Computed values

At the vdW-DF-cx level, shandite-type Sn₂Co₃S₂ (collinear AFM, moments changing sign from one (0001) plane to the next) (remark: doubtful: the smearing may have much effect on the result) shows a maximum site-projected spin moment of 0.001 μB and an energy difference ΔE relative to the calculation started from ferromagnetic (FM) order of 3.36 meV per Co atom. In experiments on Sn2Co3S2 (rhombohedral shandite, R-3m), the ordered moment is 0.3 μB (for Co, earlier transport measurements as cited). According to PBE+U, Co₂OF₃ (#74) has a maximum site-projected spin moment of 3.050 μB.